At the LDA level, RbBi2 in Fd-3m shows a bulk modulus B of 35 GPa.
According to PET-OMat-S (machine-learned potential), Ir3Ni5Ge2Si6 in Pm has a bulk modulus B of 168 GPa.
According to PBEsol, B2Al2P3As in Amm2 has a bulk modulus B of 110 GPa.
At the MACE-MPA-0 (machine-learned potential) level, ordered Sc0.6In0.4N in C2/m shows a bulk modulus B of 172 GPa.
According to MACE-MPA-0+D3(BJ) (machine-learned potential), YTaO4 in C2/m has a bulk modulus B of 148 GPa.
According to PBEsol, Mn in Im-3m (remark: not the ground state) has a bulk modulus B of 258 GPa. In experiments on Mn (α, I-43m), the bulk modulus is 120 GPa.
According to PET-MAD-S 1.6 (machine-learned potential), ordered Nb0.5Ta0.5Ga3 in C2/m has a bulk modulus B of 113 GPa.
At the Stillinger-Weber (force field) level, ordered Cd0.875Hg0.125Se in P3m1 shows a bulk modulus B of 53 GPa.
According to SevenNet-0 (machine-learned potential), Nb4BCTe2 in P-3m1 has a bulk modulus B of 146 GPa.
According to PBEsol, fcc Au has a bulk modulus B of 176 GPa. As measured, it has a bulk modulus of 171.7 GPa (298 K, adiabatic, from single-crystal constants).
According to SevenNet-0 (machine-learned potential), TaC in P63/mmc (optimized from the NiAs prototype) has a bulk modulus B of 269 GPa. Experimentally, TaC (rock salt, Fm-3m) has a bulk modulus of 283 GPa (single crystal, from measured single-crystal elastic constants).
At the LDA level, SnTe in P63/mmc (optimized from the NiAs prototype) shows a bulk modulus B of 45 GPa. As measured, SnTe (cubic, Fm-3m) has a bulk modulus of 43.5 GPa (300 K).
At the PBEsol+D3 level, ordered Cd0.6Hg0.4S0.6Se0.4 in R3m shows a bulk modulus B of 72 GPa.
According to RPBE, wurtzite InSb has a bulk modulus B of 33 GPa. When InSb (F-43m) is measured, the bulk modulus is 46.9 GPa (298 K, from single-crystal elastic constants).
At the PET-OMat-S (machine-learned potential) level, MgF2 in P63/mmc shows a bulk modulus B of 73 GPa. When MgF2 (rutile, P42/mnm) is measured, the bulk modulus is 101.6 GPa (isothermal, ultrasonic).
At the PET-OMat-S (machine-learned potential) level, FeMg3S8 in R-3 shows a bulk modulus B of 79 GPa.
At the SevenNet-0 (machine-learned potential) level, diamond cubic Sn shows a bulk modulus B of 37 GPa. Measurements on Sn (Fd-3m) find a bulk modulus of 42.6 GPa (α (diamond cubic)).
According to LDA, YAlAs2 in P4/mmm (constrained to the ScAlAs2 lattice) has a bulk modulus B of 130 GPa.
According to MACE-MPA-0 (machine-learned potential), ordered Zr0.2Ti0.8N in R-3m has a bulk modulus B of 253 GPa.
According to PBE, Sr3SSe2 in P-6m2 (on the lattice of Ca3SSe2) has a bulk modulus B of 82 GPa.
At the MACE-MPA-0 (machine-learned potential) level, Ba2TiO4 in I4/mmm (on the lattice of Sr2TiO4) shows a bulk modulus B of 187 GPa.
According to PBE, bcc K has a bulk modulus B of 4 GPa. As measured, it has a bulk modulus of 3.2 GPa (bcc, 298 K).
At the MACE-MPA-0 (machine-learned potential) level, Y2TiSiO7 in Cm shows a bulk modulus B of 113 GPa.
At the SevenNet-l3i5 (machine-learned potential) level, Zr4AlN3 in P63/mmc shows a bulk modulus B of 189 GPa.
At the PET-OMat-S (machine-learned potential) level, Pb2BiTaS6 in C2/m shows a bulk modulus B of 59 GPa.
According to MACE-MPA-0 (machine-learned potential), ordered Hf2.5Ti0.5CN2 in P-3m1 has a bulk modulus B of 267 GPa.
According to MACE-MPA-0 (machine-learned potential), CdZn3Se2Te2 in P-4m2 has a bulk modulus B of 46 GPa.
At the MACE-MPA-0 (machine-learned potential) level, B4Ge in R-3m shows a bulk modulus B of 166 GPa.
At the PET-MAD-S 1.6+D3(BJ) (machine-learned potential) level, InSc2N3 in Immm shows a bulk modulus B of 198 GPa.
At the revPBE level, galena (PbS) in Fm-3m shows a bulk modulus B of 49 GPa. In the lab, it shows a bulk modulus of 51 GPa (alpha, rock salt (B1), angle-dispersive powder XRD in DAC).
According to MACE-MPA-0 (machine-learned potential), ordered Ga0.5Al0.5Bi in Cm has a bulk modulus B of 44 GPa.
At the MACE-MPA-0 (machine-learned potential) level, MgPtTiO4 in Imma shows a bulk modulus B of 100 GPa.